Computed values

compound & symmetry & system & functional & result & lab value \\
\hline
cubic In$_{3}$GaN$_{4}$ & P$\bar{4}$3m, cubic & - & PET-OMAD-S (machine-learned potential) & longitudinal speed of sound in a polycrystal 5.710 km/s; transverse speed of sound in a polycrystal 2.980 km/s; elastic Debye temperature 408.0 K & - \\
rhombohedral GePb$_{3}$C$_{3}$Sn & R3m, rhombohedral & - & HSE & volume 21.4 Å³/atom & - \\
RuCu3 & P-6m2 & - & mBEEF & density of states within about 0.2 eV of the Fermi level 0.679 states/eV per atom & - \\
tetragonal Sc$_{2}$Sb & P4/nmm, tetragonal & - & r²SCAN & density of states within about 0.4 eV of the Fermi level 0.796 states/eV per atom & - \\
trigonal SrPbTeO$_{6}$ & P312, trigonal & - & MACE-MPA-0+D3(BJ) (machine-learned potential) & elastic constant C44 34.02 GPa; Poisson's ratio (Hill average) 0.295; longitudinal speed of sound in a polycrystal 4.638 km/s; transverse speed of sound in a polycrystal 2.499 km/s; elastic Debye temperature 332.5 K & - \\
rhombohedral Ga$_{2}$Al$_{3}$N$_{5}$ & R3m, rhombohedral & - & r2SCAN0 & calculated band gap 5.09 eV & Ga2Al3N5 (alloy, P63mc): band gap = 5.0 eV (film, 10 K, band-edge photoluminescence peak) \\
LiTiRuAs & F-43m & - & GGA-PBEsol & bulk modulus 164 GPa & - \\
Pb4SnSe3Te2 & R3m & - & r²SCAN & energy of formation -0.55 eV/atom & - \\
tetragonal TiNb & I4/mmm, tetragonal & - & HISS & density of states within about 0.2 eV of the Fermi level 1.269 states/eV per atom & - \\
monoclinic MgGeP$_{2}$O$_{8}$ & C2/m, monoclinic & +2% uniaxial deformation along [001], cell otherwise fixed & r2SCAN+D3(BJ) & static permittivity 8.7 & - \\
tetragonal Ga$_{3}$AlN$_{4}$ & I$\bar{4}$2m, tetragonal & uniaxially strained by -1.5% along [001] & HSE & calculated smallest direct gap 3.638 eV & Ga3AlN4 (alloy, P63mc): band gap = 3.95 eV (film, 106 nm, 300 K, spectroscopic ellipsometry) \\
LaAlTa2O8 & Cmmm & - & rSCAN & calculated band gap 3.16 eV & - \\
tetragonal MgHgSe$_{2}$ & P$\bar{4}$m2, tetragonal & +2.4% (001) biaxial strain & r²SCAN & volume 28.1 Å³/atom & - \\
monoclinic arsenic(III) selenide & C2/m, monoclinic & uniaxially strained by +1.5% along [100] & DFT-LDA & calculated smallest direct gap 0.576 eV & unstrained As2Se3 (phase not stated): smallest direct gap = 2.0 eV (single crystal, 300 K, optical absorption) \\
orthorhombic MgCdSSe & Pmm2, orthorhombic & +1.6% biaxial strain in (010), no Poisson relaxation & HSE & calculated smallest direct gap 2.573 eV & - \\
tetragonal LaRh$_{2}$B$_{2}$O & I4/mmm, tetragonal & +1.5% shear, axes [110] and [001] & rev-vdW-DF2 & density of states within about 0.2 eV of the Fermi level 0.346 states/eV per atom; energy relative to the unstrained cell 0.835 meV/atom; shear stress 1.385 GPa & - \\